[PBEsol, at 300 K with vibrations] brannerite-type cadmium metavanadate: volume at 300 K with vibrations by PBEsol = 11.94 Å³ per atom; vs measured: volume 12.01 Å³/atom (diffraction)
[PBEsol, at 300 K with vibrations] V4O7(OH) in Pm: volume at 300 K with vibrations by PBEsol = 9.22 Å³ per atom
[PBEsol, at 300 K with vibrations] In2Ti3TeO12 in C2: volume at 300 K with vibrations by PBEsol = 11.53 Å³ per atom
[PBEsol, at 300 K with vibrations] Lu2ZnZrO6 in Cmc21: volume at 300 K with vibrations by PBEsol = 12.02 Å³ per atom
[PBEsol, at 300 K with vibrations] SrPbZr2S6 in Pmc21: volume at 300 K with vibrations by PBEsol = 23.12 Å³ per atom
[PBEsol, at 300 K with vibrations] KLi2NbO4 in Ama2: volume at 300 K with vibrations by PBEsol = 14.43 Å³ per atom
[PBEsol, at 300 K with vibrations] Ca3Zn5Ge in Imm2: volume at 300 K with vibrations by PBEsol = 20.41 Å³ per atom
[PBEsol, at 300 K with vibrations] TbAgO2 in R-3m: volume at 300 K with vibrations by PBEsol = 16.54 Å³ per atom
[PBEsol, at 300 K with vibrations] LaCu3Mn4O12 in Im-3: volume at 300 K with vibrations by PBEsol = 9.60 Å³ per atom
[PBEsol, at 300 K with vibrations] Cs2ZnSiS4 in C2: volume at 300 K with vibrations by PBEsol = 30.53 Å³ per atom
[PBEsol, at 300 K with vibrations] Y2ScC4S in Imm2: volume at 300 K with vibrations by PBEsol = 14.61 Å³ per atom
[PBEsol, at 300 K with vibrations] NaTlSe2 in I4/mcm: volume at 300 K with vibrations by PBEsol = 26.11 Å³ per atom
[PBEsol, at 300 K with vibrations] Li4NF in I41/a: volume at 300 K with vibrations by PBEsol = 9.86 Å³ per atom
[PBEsol, at 300 K with vibrations] Cs2Nb3Tc3S6 in Pm: volume at 300 K with vibrations by PBEsol = 24.06 Å³ per atom
[PBEsol, at 300 K with vibrations] CsTlHfO3 in Cmcm: volume at 300 K with vibrations by PBEsol = 22.04 Å³ per atom
[PBEsol, at 300 K with vibrations] CaYO2(NO2) in Cmm2: volume at 300 K with vibrations by PBEsol = 14.76 Å³ per atom
[PBEsol, at 300 K with vibrations] Ba2Al6S11 in P1: volume at 300 K with vibrations by PBEsol = 23.07 Å³ per atom
[PBEsol, at 300 K with vibrations] LaAsO4 (lanthanum orthoarsenate) in I41/amd: volume at 300 K with vibrations by PBEsol = 14.90 Å³ per atom
[PBEsol, at 300 K with vibrations] cinnabar HgTe in P3121: volume at 300 K with vibrations by PBEsol = 30.49 Å³ per atom; vs measured: HgTe (F-43m): volume 33.70 Å³/atom (diffraction)
[PBEsol, at 300 K with vibrations] KNO in P21/c: volume at 300 K with vibrations by PBEsol = 16.14 Å³ per atom
[PBEsol, at 300 K with vibrations] Al4CO4 (aluminium tetraoxycarbide) in Cc: volume at 300 K with vibrations by PBEsol = 12.03 Å³ per atom; vs measured: Al4CO4 (Cmc21): volume 12.46 Å³/atom (diffraction)
[PBEsol, at 300 K with vibrations] GdScBe2Si2 in P-6m2: volume at 300 K with vibrations by PBEsol = 16.19 Å³ per atom
[PBEsol, at 300 K with vibrations] LiLaB2O5 in C2221: volume at 300 K with vibrations by PBEsol = 11.13 Å³ per atom
[PBEsol, at 300 K with vibrations] K2PdC2 in P-3m1: volume at 300 K with vibrations by PBEsol = 23.93 Å³ per atom
[PBEsol, at 300 K with vibrations] zircon-type scandium(III) phosphate in I41/amd: volume at 300 K with vibrations by PBEsol = 10.54 Å³ per atom; vs measured: volume 10.43 Å³/atom (diffraction)
[PBEsol, at 300 K with vibrations] MgB2O4 in Ama2: volume at 300 K with vibrations by PBEsol = 8.17 Å³ per atom
[PBEsol, at 300 K with vibrations] RbMoRe2As3 in P21/m: volume at 300 K with vibrations by PBEsol = 24.39 Å³ per atom
[PBEsol, at 300 K with vibrations] cubic K2LiAlF6 in Fm-3m: volume at 300 K with vibrations by PBEsol = 12.51 Å³ per atom; vs measured: volume 12.06 Å³/atom (diffraction)
[PBEsol, at 300 K with vibrations] CsCuS in Cmcm: volume at 300 K with vibrations by PBEsol = 33.33 Å³ per atom
[PBEsol, at 300 K with vibrations] C40 VSi2 in P6422: volume at 300 K with vibrations by PBEsol = 12.57 Å³ per atom; vs measured: volume 12.82 Å³/atom (diffraction)
[PBEsol, at 300 K with vibrations] Li10Ca2O7 in P-3m1: volume at 300 K with vibrations by PBEsol = 9.50 Å³ per atom
[PBEsol, at 300 K with vibrations] Y3Sc2Al5B20 in Cmmm: volume at 300 K with vibrations by PBEsol = 9.83 Å³ per atom